Cr2CBr2 in P-3m1 by r²SCAN+rVV10 -> maximum atomic magnetic moment μ_max 2.39 Bohr magnetons, μ_0M_s 0.00 T
Sr2TaN3 in Cmc21 by r2SCAN -> net magnetization 0.00 μB per atom
Tb₂O₂ICl in P4mm, #99 by optB86b-vdW (remark: 4f levels left out) -> E_exfol 21.4 meV/Å^2, ionisation energy of a free-standing layer 6.28 eV, computed monolayer E_g,dir − E_g 0.19 eV, computed band gap increase from bulk to freestanding monolayer 0.03 eV, vacuum level difference across the freestanding monolayer 0.05 eV
CsKBe2O3 in C2/m by r²SCAN+rVV10 -> net magnetization 0.00 μB per atom
sinhalite (MgAlBO₄) by r2SCAN -> cell volume per atom 8.7 Å³/atom; vs experiment: volume 8.66 Å³/atom (diffraction)
Sr2CaF6 in I4/mmm by r2SCAN -> net magnetization 0.00 μB per atom
CuFeVO₅ in C2/c, #15 by r2SCAN -> density 4.31 g/cm^3, ΔE vs. competing phases 48 meV/atom, cohesive energy of the solid 5.20 eV atom⁻¹
NaY₂F₇ in Cmc2₁, #36 by PBE -> density 3.98 g/cm^3, ΔE vs. competing phases 76 meV/atom, cohesive energy of the solid 5.54 eV atom⁻¹
LiDyS₂ in R3̄m, #166 by vdW-DF3-opt2 -> density 4.86 g/cm^3, ΔE vs. competing phases 27 meV/atom
MoBr₂Cl₄ in C2/m, #12 by HSEsol -> cell volume per atom 27.6 Å³/atom
Tl₂AgAuTe₄ in I4̄2m, #121 by HSEsol -> cell volume per atom 30.1 Å³/atom
MnRhIr₂Si₂ in Pmn2₁, #31 by r2SCAN -> K_0 214 GPa
Mn₅CrO₈ in C2/m, #12 by r²SCAN+U -> computed minimum direct energy gap 1.27 eV
AgMgVF6 in Imma by r2SCAN -> heat of formation -2.97 eV atom⁻¹
Fe₂BrF₅ in Amm2, #38 by r²SCAN+U -> density 3.60 g/cm^3, ΔE vs. competing phases 38 meV/atom
ZrNiAl in P6̄2m, #189 by r2SCAN -> cell volume per atom 15.8 Å³/atom
KSr₂SbI₂ in P3̄m1, #164 by r2SCAN -> heat of formation -1.62 eV atom⁻¹
CrThS₃ in Pnma, #62 by r2SCAN -> mean discharge potential against lithium with a lower cut-off of 0.05 V 0.80 V, Li storage capacity down to 0.05 V 423 mAh/g, relative volume change upon reaction with lithium down to 0.05 V 75 %
Co₂NiCu₂ in R3̄m, #166 by r2SCAN -> computed band-gap energy 0.00 eV
BaNbS2 in P2/c by r2SCAN -> maximum atomic magnetic moment μ_max 1.50 Bohr magnetons, μ_0M_s 0.00 T
FeVMoO₇ in P1̄, #2 by r2SCAN -> cell volume per atom 14.3 Å³/atom; vs experiment: volume 14.30 Å³/atom (153 K, diffraction)
EuPd₂Bi₂ in P4/nmm, #129 by r2SCAN -> density 10.35 g/cm^3, ΔE vs. competing phases 21 meV/atom, cohesive energy of the solid 3.61 eV atom⁻¹, total DOS at the Fermi energy 0.53 per eV per atom
K₂TiSe₃ in Cmcm, #63 by HSEsol -> computed minimum direct energy gap 1.58 eV, density 3.43 g/cm^3, ΔE vs. competing phases -15 meV/atom
Th₂IBrCl₆ in C2, #5 by HSE06 -> computed band-gap energy 3.98 eV
MgAlV₃N₅ in P3m1, #156 by r2SCAN -> shear modulus 221 GPa, elastic modulus 528 GPa
RbZn4GaAs4 in I-4m2 by r2SCAN -> net magnetization 0.00 μB per atom
Ag5(PO4)Se in P4/nmm by r2SCAN -> density 6.88 g/cm^3, ΔE vs. competing phases -40 meV/atom, cohesive energy of the solid 3.85 eV atom⁻¹
CdSc₂S₄ in Fd3̄m, #227 by HSEsol -> heat of formation -1.80 eV atom⁻¹
cubic double perovskite Sr₂CoSbO₆, no spin by PBE -> cell volume per atom 12.2 Å³/atom
YMn₂O₄ in I4₁/a, #88 by r2SCAN -> cell volume per atom 11.1 Å³/atom
CaLa₂TiO₆ in P2₁/c, #14 by HSE06 -> computed minimum direct energy gap 5.03 eV
Lu₂CS in P6₃/mmc, #194 by r2SCAN -> heat of formation -1.54 eV atom⁻¹